First-principles data

ZrSiC2 (space group R3m) (under uniaxial strain of +1.5% in the [0001] direction) was studied in SevenNet-l3i5 (machine-learned potential), where its strain energy equals 2.216 meV/atom and its longitudinal stress in uniaxial tension (+) or compression (−) equals 3.433 GPa.
HfNbSi (hafnium niobium silicide) (space group P3m1) was studied in LDA, where its E_form equals -0.2 eV atom⁻¹.
Within PBEsol, B2NP (space group P-4m2) is found to have a length of lattice vector a of 2.886 Å, a c-axis lattice parameter of 4.134 Å, a ρ of 3.212 g cm⁻³ and a mean NN distance of 1.728 Å.
Within PBEsol, Heusler ScCu2In is found to have a single-crystal elastic constant C44 of 79.80 GPa, a Hill-averaged Poisson ratio of 0.299, an isotropic aggregate V_P of 4.879 km/s, a polycrystalline transverse sound velocity of 2.613 km/s and a Debye temperature from elastic wave velocities of 346.3 K.
In the lab, unstrained BP (zincblende, F-43m) shows an electron mass of 0.67 m_e (300 K). Within GFN1-xTB (tight binding), c-boron phosphide (ε_biax = -4.5% in the (111) plane) is found to have a m_e* of 0.51 m_0.
RuPtAgAl (space group F-43m) was studied in r2SCAN, where its N(E) within ~0.2 eV of E_F equals 0.850 states/eV per atom, its average v_F equals 3.792 10⁵ m/s, its G_VRH equals 58.31 GPa, its VRH-averaged elastic modulus E equals 159.4 GPa, its single-crystal elastic constant C11 equals 241.7 GPa and its single-crystal elastic constant C12 equals 179.0 GPa.
Within MACE-MPA-0 (machine-learned potential), K2SrC2O6 (space group R-3m) is found to have an atomic volume of 16 Å3/atom.
As measured, MgO (Fm-3m) has a band gap of 7.6 eV. wurtzite MgO (space group P63mc) was studied in GW (G0W0@PBE), where its calculated minimum direct band gap equals 5.665 eV.
In the lab, Mg3As2 (Pn-3m) shows a volume of 22.70 Å³/atom (diffraction). magnesium arsenide (Mg3As2) (space group C2/m) was studied in optB88-vdW, where its atomic volume equals 22 Å3/atom.
Ga3P2Sb (space group I-4m2) was studied in TASK, where its hole effective mass (harmonic mean over directions) equals 0.192 m_0.
InScN2 (indium scandium nitride) (space group P-4m2) was studied in PBEsol, where its atomic volume equals 15 Å3/atom.
Within HSE06, Sc2AlN3 (space group P-3m1) is found to have a calculated E_g of 1.4 eV.
Within PET-OMat-S (machine-learned potential), IrCuAl2 (space group P4/mmm) is found to have a single-crystal elastic constant C44 of 105.9 GPa, a Hill-averaged Poisson ratio of 0.399, an isotropic aggregate V_P of 4.788 km/s, a polycrystalline transverse sound velocity of 1.960 km/s and a Debye temperature from elastic wave velocities of 276.9 K.
Experiment gives unstrained BaS (cubic, Fm-3m) a density of 4.25 g/cm³ (298 K). NaCl-type barium sulphide (ε_biax = +2% in the (001) plane) was studied in PBEsol, where its ρ equals 4.268 g cm⁻³, its mean NN distance equals 3.151 Å, its minimum first-shell coordination distance d_min of S equals 3.151 Å, its longest S bond length in the first coordination shell equals 3.234 Å and its ε_zz (z normal to the (001) plane) equals -0.623 %.
Experimentally, unstrained SrC2 (I4/mmm) has a volume of 19.09 Å³/atom (diffraction). tetragonal strontium dicarbide (space group I4/mmm) (under uniaxial strain of +2% in the [110] direction) was studied in CHGNet 0.3.0 (machine-learned potential), where its atomic volume equals 19 Å3/atom.
In2PSb (space group R-3m) was studied in LDA, where its N(E) within ~0.2 eV of E_F equals 0.468 states/eV per atom and its average v_F equals 8.177 10⁵ m/s.
Within revPBE, fluorite-type PtAl2 (space group Fm-3m) is found to have a N(E) within ~0.2 eV of E_F of 0.400 states/eV per atom, an average v_F of 9.885 10⁵ m/s, a free-carrier plasma energy averaged over all directions of 7.888 eV and a ⟨ρλ⟩ (orientational average) of 8.371 10⁻¹⁶ Ω m².
Within PW91, TaNb (space group Pm-3m) is found to have a single-crystal elastic constant C44 of 41.71 GPa, a free-carrier plasma energy averaged over all directions of 8.864 eV, a ⟨ρλ⟩ (orientational average) of 4.087 10⁻¹⁶ Ω m², a Hill-averaged Poisson ratio of 0.385, an isotropic aggregate V_P of 4.460 km/s and a polycrystalline transverse sound velocity of 1.930 km/s.
Within LAK, AlB2N2P (space group P3m1) (ε_biax = +1.5% in the (0001) plane) is found to have an atomic volume of 10 Å3/atom.
Within PBEsol, InGaN2 (indium gallium nitride) (space group R3m) (under uniaxial strain of -0.5% in the [0001] direction) (remark: doubtful: the gap is so narrow that the bands may be inverted) is found to have a m_e* of 0.04 m_0.
Measurements on Sb (R-3m) find a = 4.307, c = 11.273 Å (rhombohedral, hexagonal axes) and a density of 6.69 g/cm³ (300 K). A7 antimony was studied in PBEsol, where its length of lattice vector a equals 4.322 Å, its c-axis lattice parameter equals 11.07 Å, its ρ equals 6.771 g cm⁻³, its mean NN distance equals 2.924 Å, its minimum first-shell coordination distance d_min of Sb equals 2.924 Å and its longest Sb bond length in the first coordination shell equals 3.305 Å.
rock salt calcium sulphide (space group Fm-3m) (at 2 GPa) was studied in PET-OMAD-S (machine-learned potential), where its G_VRH equals 42.44 GPa, its VRH-averaged elastic modulus E equals 104.3 GPa, its single-crystal elastic constant C11 equals 149.5 GPa, its single-crystal elastic constant C12 equals 21.46 GPa, its single-crystal elastic constant C44 equals 32.05 GPa and its Hill-averaged Poisson ratio equals 0.229.
Measurements on unstrained CdTe (zincblende, F-43m) find a hole mass of 0.63 m_e (300 K). Within r2SCAN, zinc-blende CdTe (space group F-43m) (-3% uniaxial strain along [001]) is found to have a hole effective mass (harmonic mean over directions) of 0.202 m_0, a strain energy of 2.273 meV/atom and a longitudinal stress in uniaxial tension (+) or compression (−) of -0.652 GPa.
Within PBE, Sc2C (space group P-3m1) (on the lattice of Ta2C) is found to have a lowest optical phonon frequency at Γ (imaginary shown as negative) of 250.7 1/cm.
Within PBEsol, yttrium dicarbide (YC2) (space group P6/mmm) is found to have a single-crystal elastic constant C13 of 168.0 GPa, a single-crystal elastic constant C33 of 380.8 GPa, a single-crystal elastic constant C44 of 193.6 GPa, a free-carrier plasma energy averaged over all directions of 7.755 eV, an ω_p (basal plane) of 8.117 eV and a Drude ħω_p (c-axis component) of 6.974 eV.
In experiments on unstrained PtS (P42/mmc), the volume is 18.36 Å³/atom (diffraction). Within PBE, cooperite (platinum monosulfide) (ε_biax = -1% in the (001) plane) is found to have an atomic volume of 19 Å3/atom.
ZrSc3N4 (zirconium scandium nitride) (space group Pm-3m) was studied in PBE, where its polycrystalline transverse sound velocity equals 5.743 km/s and its Debye temperature from elastic wave velocities equals 833.3 K.
Al3NP2 (space group P3m1) (-1.6% biaxial strain in the (11-20) plane) was studied in r2SCAN, where its strain energy equals 6.396 meV/atom and its average in-plane stress (tensile positive) equals -3.798 GPa.
rock-salt SiC (space group Fm-3m) was studied in PBE, where its N(E) within ~0.2 eV of E_F equals 0.153 states/eV per atom, its average v_F equals 5.056 10⁵ m/s and its relative energy vs. the sphalerite-type polymorph equals 744.7 meV/atom.
Within PBEsol, HfPtSi (hafnium platinum silicide) (space group F-43m) (+1.5% equibiaxial strain in (111), other strain components zero) is found to have a calculated E_g of 1.1 eV.
Within PBEsol, CaCl2 (space group Fm-3m) (remark: without LO-TO splitting) is found to have a top zone-centre optical mode of 194 1/cm.
InBNP (space group P3m1) was studied in PBEsol, where its length of lattice vector a equals 3.340 Å, its c-axis lattice parameter equals 5.677 Å, its ρ equals 5.167 g cm⁻³ and its mean NN distance equals 1.815 Å.